Computed values

CuSn2O3 (space group P4mm), -1.5% uniaxial strain along [110] | DFT-LDA | N(E) within ~0.4 eV of EF: 0.307 states/eV per atom
MgIn5O8 (space group F-43m, #216) | HSE06 hybrid DFT | N(E) within ~0.4 eV of EF: 0.069 states/eV per atom
TaNbS4 (space group P-3m1, #164), +1% biaxial strain in the (0001) plane | rVV10 | N(E) within ~0.4 eV of EF: 0.709 states/eV per atom | strain energy per atom: 3.089 meV/atom | direction-averaged in-plane stress σip (positive for tension): 2.287 GPa
Zr4S2Se5Te (space group P3m1, #156) | SOGGA | N(E) within ~0.4 eV of EF: 0.212 states/eV per atom
Al13P2 (space group R-3m, #166) | r2SCAN meta-GGA | N(E) within ~0.4 eV of EF: 0.347 states/eV per atom
Ti4VGe3 (space group I4/mcm), +2.4% uniaxial strain along [110] | N12 | N(E) within ~0.4 eV of EF: 0.965 states/eV per atom
NiPdAu2In (space group P3m1) | r2SCAN meta-GGA | N(E) within ~0.4 eV of EF: 0.609 states/eV per atom
HT-TiPtGe (space group Pnma, #62) | TM (remark: doubtful: the average over energy may be far from the value at the Fermi level itself, and can even change the other way) | N(E) within ~0.4 eV of EF: 0.448 states/eV per atom
Ba3Sr2CaPd3Ag3 (space group C2), -1% biaxial strain in the (100) plane | r²SCAN+rVV10 | N(E) within ~0.4 eV of EF: 0.482 states/eV per atom | strain energy per atom: 1.269 meV/atom | direction-averaged in-plane stress σip (positive for tension): -0.701 GPa
IrCo2Ni8 (space group C2/m, #12) | DFT (PBEsol) | N(E) within ~0.4 eV of EF: 1.369 states/eV per atom | spin polarisation near the Fermi level: -44.13 % | highest spin magnetic moment among all atomic sites: 1.739 μ_B
Pt2S2SeTe (space group P21/m, #11), at 2 GPa | rSCAN | N(E) within ~0.4 eV of EF: 0.245 states/eV per atom
Mo3Co4Ni5 (space group P4/mmm) | DFT (PBEsol) | N(E) within ~0.4 eV of EF: 1.300 states/eV per atom
YSi3 (space group I4/mmm, #139) | AM05 | N(E) within ~0.4 eV of EF: 0.374 states/eV per atom
HfZr3Pb2As2 (space group P-6m2, #187) | r²SCAN+rVV10+SOC | N(E) within ~0.4 eV of EF: 0.660 states/eV per atom
Pt2Si3 (space group P-4c2, #116) | optB88-vdW | N(E) within ~0.4 eV of EF: 0.401 states/eV per atom
Rh3Ni3Ru2Al8 (space group P4/mmm, #123), +0.5% biaxial strain in the (001) plane | DFT-LDA | N(E) within ~0.4 eV of EF: 0.350 states/eV per atom
Y4Si2SeS (space group R3m) | TASK | N(E) within ~0.4 eV of EF: 0.177 states/eV per atom
Ta3Au3Zn3Al2Ga (space group P-1, #2) | BEEF-vdW | N(E) within ~0.4 eV of EF: 0.407 states/eV per atom
K2ZrPoO6 (space group P4/mmm, #123), P4/mmm order with 33% unlike pairs | TPSS | N(E) within ~0.4 eV of EF: 0.364 states/eV per atom
ScCu4Sb2 (space group P42/mnm) | DFT-LDA | N(E) within ~0.4 eV of EF: 0.371 states/eV per atom
La2YMn4Sn4 (space group Immm, #71) | r2SCAN meta-GGA (remark: not the ground state) | N(E) within ~0.4 eV of EF: 0.691 states/eV per atom | spin polarisation near the Fermi level: -59.74 % | highest spin magnetic moment among all atomic sites: 3.812 μ_B
V4Pd5Pt3 (space group C2, #5), +3% biaxial strain in the (001) plane | DFT-LDA | N(E) within ~0.4 eV of EF: 0.860 states/eV per atom
RuPdPt6Ge4 (space group Pm, #6) | HSE06 hybrid DFT | N(E) within ~0.4 eV of EF: 0.217 states/eV per atom
Ta6CrOsRu4 (space group Immm), on the lattice of V6CrOsRu4 | HSE06 hybrid DFT | N(E) within ~0.4 eV of EF: 0.474 states/eV per atom
Sn8Ge3Si5 (space group Pm) | DFT (PBEsol) | N(E) within ~0.4 eV of EF: 0.128 states/eV per atom
MnPt2Pd8 (space group C2/m, #12), spins alternating (110) planes | DFT (PBEsol) | N(E) within ~0.4 eV of EF: 1.338 states/eV per atom | highest spin magnetic moment among all atomic sites: 3.868 μ_B | energy relative to the FM-initialized state: -17.49 meV per Mn atom
InAlWSe6 (space group P-31c, #163) | DFT (PBEsol) | N(E) within ~0.4 eV of EF: 0.472 states/eV per atom
Pt6AlIn (space group I4/mmm, #139) | AM05 | N(E) within ~0.4 eV of EF: 0.645 states/eV per atom
Fe5Sn2Si (space group Cmmm, #65), +3% uniaxial strain along [010] | r2SCAN meta-GGA (remark: not the ground state; doubtful: it relaxed to a cell whose proportions differ from the given one's by over 8%) | N(E) within ~0.4 eV of EF: 0.737 states/eV per atom | spin polarisation near the Fermi level: -35.66 % | highest spin magnetic moment among all atomic sites: 2.888 μ_B | strain energy per atom: 3.343 meV/atom | σ (uniaxial, tension positive): 2.307 GPa
NbMoSeTe3 (space group P-6m2, #187), -2.25% uniaxial strain along [1-100] | rev-vdW-DF2 | N(E) within ~0.4 eV of EF: 0.566 states/eV per atom | strain energy per atom: 3.752 meV/atom | σ (uniaxial, tension positive): -2.037 GPa
WNbCN (space group P4/mmm, #123), on the lattice of CrNbCN | r2SCAN meta-GGA | N(E) within ~0.4 eV of EF: 0.458 states/eV per atom
Co2B (space group I4/mcm) | PBEsol+SOC | N(E) within ~0.4 eV of EF: 1.061 states/eV per atom | highest spin magnetic moment among all atomic sites: 0.996 μ_B | magnitude of the largest atomic orbital magnetic moment: 0.036 μ_B [experiment: ordered moment = 0.8 μB (tetragonal CuAl2-type, for Co)]